Calculated properties

EAM (force field) predicts that WAg3 in Pmmm has a volume of 17.3 Å³/atom.

PET-MAD-S 1.6 (machine-learned potential) gives ZrGa2Al in P4/mmm a volume of 17.1 Å³/atom.

PBEsol predicts that ordered Sc0.25Ga0.25Al0.5N in Pmm2 has a volume of 11.6 Å³/atom.

MACE-MPA-0 (machine-learned potential) predicts that ordered AlAs0.6Sb0.4 in R3m has a volume of 25.7 Å³/atom.

r2SCAN+D3(BJ) predicts that 4H-SnS2 (1.5 GPa) has a volume of 22.0 Å³/atom.

PBEsol predicts that Mo2RhPt in Pmmm has a volume of 14.6 Å³/atom.

MACE-MPA-0 (machine-learned potential) predicts that TbOs2Si2 in I4/mmm has a volume of 17.1 Å³/atom. Measurements on it find a volume of 16.44 Å³/atom (diffraction).

PET-OMAD-S (machine-learned potential) gives Hf2TiPt9 in P-3m1 (-0.75% biaxial strain parallel to (0001)) a volume of 15.3 Å³/atom.

PBEsol gives ordered SnSe0.5Te0.5 in Pmm2 a volume of 29.0 Å³/atom.

PET-MAD-S 1.6 (machine-learned potential) gives ordered TaSi0.5Ge1.5 in P3m1 (remark: doubtful: it relaxed to a cell whose proportions differ from the given one's by over 8%) a volume of 22.3 Å³/atom.

HSE06 gives CaSn4 in I4/mmm a volume of 30.6 Å³/atom.

r2SCAN+D4+SOC predicts that ordered In0.75Ga0.25P in P3m1 has a volume of 24.1 Å³/atom.

r2SCAN+rVV10 predicts that NiAuIn4 in P4/mmm has a volume of 21.1 Å³/atom.

PBEsol predicts that CuIn2PSe2 in I-4m2 has a volume of 24.5 Å³/atom.

PBEsol gives Ca2IrPdZn in Cm a volume of 20.1 Å³/atom.

r²SCAN gives AlB2N2P in I-4m2 (10 GPa) a volume of 9.0 Å³/atom.

SOGGA predicts that TaNbSn in I4mm has a volume of 18.5 Å³/atom.

GFN1-xTB (tight binding) predicts that AlB4N3P2 in R3m (-1% biaxial strain parallel to (0001)) has a volume of 9.3 Å³/atom.

PET-OMAD-S (machine-learned potential) predicts that Ge2C in Imm2 has a volume of 14.8 Å³/atom.

CHGNet 0.3.0 (machine-learned potential) gives zinc blende ZnO (-1.6% [110] uniaxial strain) a volume of 12.3 Å³/atom. As measured, unstrained ZnO (P63mc) has a volume of 11.90 Å³/atom (298 K, diffraction).

r²SCAN gives HfSnO4 in Cmmm (+1% biaxial strain parallel to (001)) a volume of 12.5 Å³/atom.

MACE-MPA-0 (machine-learned potential) predicts that ordered Cd0.5Zn0.5In2O4 in R3m (-0.8% biaxial strain parallel to (0001)) has a volume of 13.7 Å³/atom.

PET-MAD-S 1.6 (machine-learned potential) predicts that HfPb in Cmcm has a volume of 24.4 Å³/atom.

BEEF-vdW predicts that Ga2BiSbS4 in P2 has a volume of 23.1 Å³/atom.

r²SCAN gives CaCuF6 in R-3 (-1.6% biaxial strain in the (0001) plane) a volume of 12.6 Å³/atom.

PBEsol predicts that NaSnSb in R3m has a volume of 31.3 Å³/atom.

PET-OMat-S (machine-learned potential) predicts that ordered RhCd0.5Hg1.5 in Cmmm (+3% [010] uniaxial strain) has a volume of 18.9 Å³/atom.

r²SCAN gives Na2BeGeSe3S in P1 (+1.5% biaxial strain parallel to (001)) a volume of 23.8 Å³/atom.

AM05 gives ordered Al0.5In0.5P0.75As0.25 in P3m1 a volume of 23.6 Å³/atom.

HSEsol gives WTiZr2S8 in C2/m a volume of 20.2 Å³/atom.

r²SCAN predicts that orthorhombic WP has a volume of 14.5 Å³/atom. When it is measured, the volume is 14.39 Å³/atom (diffraction).

HSE06 predicts that Zr3Ru6Sn2Ge in Immm has a volume of 16.0 Å³/atom.